1. Zr6AlTe2 (space group P-62m): DFT (PBEsol) volume 21.4 Å³/atom
2. Sr2Pd3Sb2As (space group No. 71): r2SCAN meta-GGA volume 23.7 Å³/atom
3. BaC2O2N4·3H2O (space group Pnma): r2SCAN+rVV10 volume 10.8 Å³/atom
4. Mg3Si2Se6 (space group P-31c): r2SCAN+rVV10 volume 22.7 Å³/atom
5. InN (space group No. 216): r2SCANh volume 15.5 Å³/atom; vs expt.: InN (P63mc): volume 15.39 Å³/atom (diffraction)
6. Ti2Sn3 (space group No. 64): r2SCAN meta-GGA volume 21.0 Å³/atom
7. HfTa4Mo5 (space group P4/mmm): r2SCAN meta-GGA volume 16.9 Å³/atom
8. Nb5Se4 (space group I4/m): r2SCAN meta-GGA volume 18.9 Å³/atom
9. K2HgO2 (space group No. 139): r2SCAN meta-GGA volume 21.2 Å³/atom; vs expt.: volume 21.42 Å³/atom (diffraction)
10. antiperovskite Y3InC: r2SCAN meta-GGA volume 23.8 Å³/atom
11. Ti3Cu2O (space group No. 213): r2SCAN meta-GGA volume 12.6 Å³/atom
12. Ge4(CO3)Br6·H2O (space group No. 11): r2SCAN+rVV10 volume 19.8 Å³/atom
13. ordered Ba0.875Ca0.125WO4 (space group No. 82): B3LYP volume 17.1 Å³/atom
14. Li2GeO3 (space group No. 36): HSE06+D3 volume 10.2 Å³/atom; vs expt.: volume 10.66 Å³/atom (diffraction)
15. NdNiSb (space group No. 216): r2SCAN meta-GGA volume 22.8 Å³/atom
16. Mg2IrSn (space group No. 194): DFT (PBEsol) volume 19.0 Å³/atom
17. Y4ZnTe3 (space group No. 63): r2SCAN+rVV10 volume 27.6 Å³/atom
18. FeCoAl2 (space group No. 123): r2SCAN meta-GGA volume 11.7 Å³/atom
19. W9C4 (space group No. 155): r2SCAN meta-GGA volume 12.8 Å³/atom
20. magnetoplumbite-type SrGa12O19: r2SCAN meta-GGA volume 10.4 Å³/atom
21. Hf2TiC2 (space group No. 12): r2SCAN meta-GGA volume 14.0 Å³/atom
22. ZrN (space group P-6m2), no spin: r2SCAN+rVV10 volume 12.3 Å³/atom; vs expt.: ZrN (Fm-3m): volume 11.99 Å³/atom (diffraction)
23. Ni3CuGa (space group Pnma): r2SCAN meta-GGA volume 11.1 Å³/atom
24. Co2AlGe2 (space group No. 164): r2SCAN meta-GGA volume 13.2 Å³/atom
25. GdInO3 (space group Pnma): r2SCAN meta-GGA volume 13.2 Å³/atom; vs expt.: GdInO3 (P63cm): volume 14.27 Å³/atom (273 K, diffraction)
26. Ag4P2S7 (space group C2/c): r2SCAN meta-GGA volume 21.4 Å³/atom; vs expt.: volume 21.02 Å³/atom (diffraction)
27. K2TeBr2Cl4 (space group P21/c): r2SCAN+rVV10 volume 30.0 Å³/atom
28. Pr2CuGa3 (space group No. 156): r2SCAN meta-GGA volume 22.2 Å³/atom
29. HfGeS (space group No. 129): r2SCAN meta-GGA volume 17.4 Å³/atom; vs expt.: volume 17.25 Å³/atom (diffraction)
30. La3BiSe6 (space group No. 36): r2SCAN+rVV10 volume 30.5 Å³/atom
31. Ta2VSe2S4 (space group No. 12): r2SCAN+rVV10 volume 20.7 Å³/atom
32. Na2ReO3 (space group No. 193): r2SCAN meta-GGA volume 13.5 Å³/atom